Al2PSb in P-4m2; DFT (PBE); elastic tensor component C33: 96.73 GPa; elastic tensor component C44: 45.00 GPa; Poisson's ratio (Voigt–Reuss–Hill average): 0.259; theoretical Vickers hardness (Hv, empirical model): 5.461 GPa; polycrystalline longitudinal elastic wave velocity vl: 5.712 km s⁻¹; S-wave velocity of the polycrystalline material: 3.258 km s⁻¹
Hf2ZrNb2N5 in Immm, +0.75% (001) biaxial strain; DFT (PBEsol); atomic volume: 11 Å³/atom
Nb2CSi in R-3m, external pressure of 5 GPa; r2SCAN meta-GGA; atomic volume: 14 Å³/atom
defect chalcopyrite ZnGa2Se4 in I-4, +1.5% shear strain between [110] and [001]; SCAN; theoretical band gap Eg: 1.9 eV; vs experiment: unstrained ZnGa2Se4 (I-4): band gap = 2.47 eV (powder, 295 K, diffuse reflectance)
ScGe2SbTe5 in P3m1; DFT-LDA (remark: doubtful: the gap is so narrow that the bands may be inverted); effective mass of electrons: 0.43 m0
ZrTi4N5 in I4/m; rSCAN; density of states within about 0.2 eV of the Fermi energy: 0.418 states/eV per atom
Ca3Mg3N4 in P2/m; DFT (PBE); atomic volume: 16 Å³/atom
TaNbN2 in Pmma, +1% axial strain in the [010] direction; r2SCAN meta-GGA; lattice constant a: 5.598 angstrom; length of lattice vector b: 2.991 angstrom; lattice parameter c: 5.112 angstrom; mass per unit volume: 11.71 g/cm³; mean nearest-neighbour distance: 2.207 angstrom; shortest Ta nearest-neighbour distance: 2.201 angstrom
Pb2CGe in Pm; DFT (PBEsol) (remark: doubtful); density of states within about 0.2 eV of the Fermi energy: 0.323 states/eV per atom
Rb2Mn3Ge5O14 in P1; PBE+U; atomic volume: 15 Å³/atom
Hf3ZrMoWN6 in R3, +2.4% (0001) biaxial strain; r2SCAN meta-GGA; theoretical band gap Eg: 0.0 eV
Cd5SeTe4 in R3m, (0001) biaxial strain, ε∥ = -3.6%, ε⊥ = 0; PET-OMat-S (machine-learned potential); strain energy per atom: 25.98 meV/atom; mean in-plane normal stress in the tension-positive convention: -3.549 GPa
zincblende AlP in F-43m; r2SCAN+D3(BJ); atomic volume: 20 Å³/atom
Nb2Ta3Ru3 in R-3m, external pressure of 3 GPa; DFT (PBE); atomic volume: 17 Å³/atom
ferroelectric orthorhombic HfO2, +2% (001) biaxial strain; HSE06 hybrid DFT; theoretical minimum direct energy gap: 6.285 eV; vs experiment: unstrained HfO2 (phase not stated): smallest direct gap = 5.9 eV
B2NAs in Pm, [001], [010] shear strain component = +3%; PET-MAD-S 1.6 (machine-learned potential) (remark: doubtful: it relaxed to a cell whose proportions differ from the given one's by over 8%); strain energy per atom: 4.988 meV/atom; shear stress: 5.108 GPa
MgZnSe2 in Cmmm; PBE+D3 (remark: doubtful); minimum optical phonon frequency ω_min at the Γ point (imaginary modes negative): 36.10 1/cm
Ti4Al2CN in P-3m1, at 7.5 GPa; PET-OMat-S (machine-learned potential); atomic volume: 13 Å³/atom
cubic Si3N4, external pressure of 4 GPa; revPBE; theoretical band gap Eg: 3.3 eV; vs experiment: Si3N4 (cubic spinel, Fd-3m) at ambient pressure: band gap = 4.8 eV (powder, soft X-ray absorption and emission spectroscopy)
Sn3SiO8 in P2, +2% axial strain in the [100] direction; DFT (PBEsol); atomic volume: 11 Å³/atom
layered LiNbO2, (0001) biaxial strain, ε∥ = +1%, ε⊥ = 0; DFT (PBE); static dielectric constant ε0: 17
Fe4N in Pm-3m; LDA (VWN); density of states within about 0.2 eV of the Fermi energy: 1.108 states/eV per atom; spin polarization around the Fermi energy: -20.31 %; maximum local spin moment: 2.818 μB; vs experiment: ordered moment = 3 μB (for Fe, corner site, approximate)
Hf2TiVN4 in P4mm, -2.4% axial strain in the [100] direction; PET-OMat-S (machine-learned potential); atomic volume: 11 Å³/atom
Cd2Zn2TeSe3 in Fmm2; PET-OMat-S (machine-learned potential); minimum optical phonon frequency ω_min at the Γ point (imaginary modes negative): 49.91 1/cm